1. Ni2CaSi (P63/mmc): DFT-LDA energy of formation -0.60 eV per atom
2. Ga3Ca2Ge (Pmm2): r2SCAN+rVV10 volume 22.3 Å³ per atom
3. NaCu2S2 (P-3m1), (20-21) surface: r²SCAN surface energy 0.40 J/m²
4. AlBi7Si8O28 (C2): r2SCANh net moment 0.00 μB per atom
5. LiNiBO3 (lithium nickel borate) (C2/c): r2SCAN+U shear modulus 39 GPa, Young's modulus 104 GPa
6. Fe2C (Pnnm): r²SCAN (remark: the magnetic order is undecided) net moment 1.28 μB per atom [expt.: Fe2C (ε): saturation moment per atom = 1.15 μB]
7. Sc4GeS3 (I4/mmm), (100) surface: r²SCAN (remark: on (100), N next to Sc, H to Ge and Sc) barrier to splitting adsorbed NH3 in r2SCAN 1.20 eV, barrier to splitting gaseous NH3 in r2SCAN 0.29 eV, energy of NH3's fragments side by side in r2SCAN -0.10 eV, transition-state energy for splitting NH3 in r2SCAN 0.29 eV
8. Y4As3Se(001) surface (I4/mmm): r²SCAN adsorption energy of whole H2 in r2SCAN -0.16 eV
9. BaSiN2 (Cmce): r²SCAN volume 15.2 Å³ per atom [expt.: volume = 15.09 Å³/atom (150 K, diffraction)]
10. Co (cobalt) (Fm-3m): r2SCAN+rVV10 shear modulus 111 GPa, Young's modulus 284 GPa [expt.: Young's modulus = 199.7 GPa (β (fcc), 298 K); Co (P63/mmc): shear modulus = 76.5 GPa]
11. RhCeSi2(001) surface (Cmcm), slab: large: RPBE adsorption energy of CO by RPBE -1.138 eV
12. ordered ZnSe0.2S0.8(100) surface (I-4m2): r²SCAN surface energy 0.51 J/m²
13. Ag4ScGa3S8O32 (C2/m): r2SCANh volume 12.6 Å³ per atom
14. InCu2O4 (C2/m), neutral vacancy on the oxygen sublattice (V_O): r²SCAN change of the net moment by a vacancy 0.06 μB
15. Al2GaFe3 (Pmmm): r²SCAN net moment 0.00 μB per atom
16. In2Cu2TeS3 (C2): HSE computed band gap 1.05 eV